DFT results

DFT (PBE) gives Ge4TeSe3 (R3m) (pressurized to 8 GPa) (remark: without LO-TO splitting) a maximum zone-center phonon frequency (no LO-TO splitting) of 171 1/cm. HSE06 hybrid DFT predicts that Pb2ZrTiO6 (P4mm) has a calculated VBM–CBM gap of 3.68 eV. DFT (PBEsol) predicts that w-AlN (-0.75% axial strain in the [11-20] direction) has a lowest optical phonon frequency at Γ (imaginary shown as negative) of 233.1 1/cm and a relative permittivity ε_r (electronic contribution, averaged over directions) of 4.558. Experiment gives unstrained AlN (P63mc) an electronic permittivity of 4.6. HSE06@PBE gives an atomically thin sheet of MoSeTe (under an in-plane biaxial strain of +2.4%) (remark: doubtful) an EA of 3.97 eV. Tersoff (force field) gives zinc-blende GaAs (F-43m) (+6.75% shear, axes [110] and [001]) (remark: without LO-TO splitting) a maximum zone-center phonon frequency (no LO-TO splitting) of 351 1/cm. In the lab, unstrained GaAs (F-43m) shows a highest zone-centre phonon of 269.1 cm⁻¹ (polycrystal, 295 K, micro-Raman). DFT (PBEsol) predicts that Ni2Ge (P63/mmc) (+3% uniaxial strain along [0001]) has a volume per atom of 11.6 Å³ per atom. PBE+D3(BJ) predicts that Mo2S3Te (Imm2) (-1.6% axial strain in the [100] direction) has a ΔE vs. the undeformed cell of 3.152 meV/atom and a uniaxial stress (tension positive) of -3.209 GPa. HSE06@PBE gives an atomically thin sheet of InTe (same cell size and shape as InSe) a calculated minimum direct energy gap of 2.449 eV. r2SCAN meta-GGA gives WCrN2 (P3m1) a mean density of states in a window of roughly ±0.2 eV centred on E_F of 0.288 states/eV per atom, an average Fermi velocity of 3.333 10⁵ m/s, a near-E_F spin polarization of 48.23 % and a maximum site-projected spin moment of 2.166 μ_B. AM05 gives CaSn2ZnO4 (P4mm) (remark: doubtful) a m_h* (harmonic average over directions) of 1.014 m_e. DFT (PBE) predicts that Ca3Zr2HfO9 (P-3m1) has a ρ of 4.882 g cm⁻³, an average nearest-neighbor distance of 2.172 Å, a lattice parameter a of 5.832 Å, a c-axis length of 7.218 Å and a mean bond length between the Ca site and its 12 nearest neighbours of 2.927 Å. SevenNet-l3i5 (machine-learned potential) predicts that Sr2Cu5Cd5 (P-6m2) has a lowest optical phonon frequency at Γ (imaginary shown as negative) of 34.56 1/cm. PET-MAD-S 1.6 (machine-learned potential) gives α-MoB2 (P6/mmm) a ΔH_f of -0.28 eV/atom. In the lab, it shows a formation enthalpy of -96.3 kJ/mol (hexagonal, 298 K). r2SCAN meta-GGA gives TiMoCoAl (F-43m) a mean density of states in a window of roughly ±0.2 eV centred on E_F of 0.525 states/eV per atom, an average Fermi velocity of 3.672 10⁵ m/s, a near-E_F spin polarization of 22.21 % and a maximum site-projected spin moment of 1.866 μ_B. PBE0@PBE gives CdZnW2O8 (P2) (under biaxial strain of -1% in the (001) plane) a calculated VBM–CBM gap of 5.41 eV. MACE-MPA-0 (machine-learned potential) gives TaAs2 (I4/mmm) (remark: without LO-TO splitting) a maximum zone-center phonon frequency (no LO-TO splitting) of 200 1/cm. In the lab, TaAs2 (monoclinic, C2/m) shows a highest zone-centre phonon of 286.3 cm⁻¹ (single crystal, 10 K, polarized Raman scattering).